{"compound": "CaInMg", "space_group": "P-62m", "system": "wavelength: 300, thickness: 10", "method": "DFT (PBEsol)", "yellowness (b*)": 1, "C* (CIE L*C*h)": 2, "solar absorptance αs (flat surface) [%]": 32, "visible light transmission (VLT) at 10 nm film thickness [%]": 25, "energy width of the hyperbolic regime [eV]": 0.57, "absolute reflectance anisotropy between polarizations at 300 nm [points]": 2}
{"compound": "Ca2Sn3Te5", "space_group": "R-3m", "method": "r2SCAN+rVV10", "atomic volume [Å3/atom]": 32}
{"compound": "CCsNO", "space_group": "Ima2", "method": "r2SCAN meta-GGA", "theoretical energy band gap [eV]": 5.1}
{"compound": "ITl", "space_group": "P63/mmc", "system": "temperature: 300", "method": "self-consistent phonons (a learned potential corrected by PBEsol, on DFT's structure as the potential relaxed it when warm)", "static frequency of the softest superlattice mode at room temperature from SCPH using an interatomic potential corrected to PBEsol [cm^-1]": 10, "static frequency ω of the lowest-lying unit-cell-doubling phonon at room temperature by SCPH on a PBEsol-corrected potential [cm^-1]": 12, "lowest optical phonon frequency at Γ in the static limit at room temperature from SCPH with a PBEsol-corrected interatomic potential [cm^-1]": 21, "anharmonicity measure σ^A at room temperature (SCPH, structure relaxed with a PBEsol-corrected MLIP)": 0.47, "SCPH volume V at room temperature using an interatomic potential corrected to PBEsol [Å3/atom]": 42.09, "lattice vibrational contribution to the free energy at room temperature within SCPH on a PBEsol-corrected potential [meV/atom]": -122.0, "measured": "ITl (Pm-3m): volume 36.99 Å³/atom (diffraction)"}
{"compound": "Al2LiRu", "space_group": "Fm-3m", "method": "r2SCAN meta-GGA", "crystal density [g/cm^3]": 5.01, "energy relative to competing phases [meV/atom]": 63, "E_coh [eV/atom]": 4.28, "DOS at the Fermi level [per eV per atom]": 0.36}
{"compound": "AuCsK2O2", "space_group": "Pnnm", "system": "temperature: 300", "method": "Boltzmann equation in r2SCAN", "lattice thermal conductivity (κxx + κyy + κzz)/3 at room temperature (r2SCAN, BTE) [W/(m K)]": 0.82}
{"compound": "Cl4ORbTa", "space_group": "P4", "method": "r2SCAN+rVV10", "magnetization M [μB per atom]": 0.0}
{"compound": "chalcopyrite CuGaS2", "space_group": "I-42d", "method": "HSE06+D3", "theoretical minimum direct band gap [eV]": 2.34, "crystal density [g/cm^3]": 4.51, "energy relative to competing phases [meV/atom]": -100, "measured": "band gap 2.43 eV (chalcopyrite), density 4.35 g/cm³ (chalcopyrite)"}
{"compound": "YbNiH3", "space_group": "Pm-3m", "method": "r2SCAN meta-GGA", "minimum over directions of the r2SCAN phonon-limited resistivity ρ at room temperature [μΩ cm]": 5.38, "resistivity anisotropy ρ_max/ρ_min (r2SCAN)": 1, "phonon contribution to the resistivity at 77 K (Ziman formula, r2SCAN meta-GGA) [μΩ cm]": 0.49, "phonon-limited temperature coefficient of resistivity α (r2SCAN, 300 K) [% per K]": 0.67, "Drude momentum relaxation time at room temperature calculated with r²SCAN [fs]": 56.6, "intraband plasma energy at the r2SCAN level [eV]": 4.01}
{"compound": "GeI2Te3", "space_group": "R-3m", "method": "r2SCAN meta-GGA", "conduction-band effective mass [m₀]": 0.25}
{"compound": "RbAuBr2Cl", "space_group": "C2/m", "method": "r2SCAN+rVV10 with independent particles and HSE06's gap", "IPA optical dielectric constant": 9.28, "polarization-dependent absorption edge shift [eV]": 1.29, "α(589 nm) [per μm]": 39.58}
{"compound": "Tl4OF2", "space_group": "C2/m", "method": "r2SCAN+rVV10", "remark": "without LO-TO splitting", "maximum zone-center phonon frequency (no LO-TO splitting) [cm^-1]": 281}
{"compound": "YZrN2", "space_group": "R-3m", "method": "r2SCAN meta-GGA", "crystal density [g/cm^3]": 6.57, "energy relative to competing phases [meV/atom]": -11, "E_coh [eV/atom]": 6.82, "DOS at the Fermi level [per eV per atom]": 0.23}
{"compound": "O4PbRa2", "space_group": "I4/mmm", "method": "HSE06 hybrid DFT", "theoretical energy band gap [eV]": 2.3}
{"compound": "RbScTe4", "space_group": "P4/nbm", "method": "r2SCAN+rVV10", "magnetization M [μB per atom]": 0.0}
{"compound": "B2O3", "space_group": "P32", "method": "r2SCAN meta-GGA", "atomic volume [Å3/atom]": 7, "measured": "B2O3 (P3121): volume 9.05 Å³/atom (diffraction)"}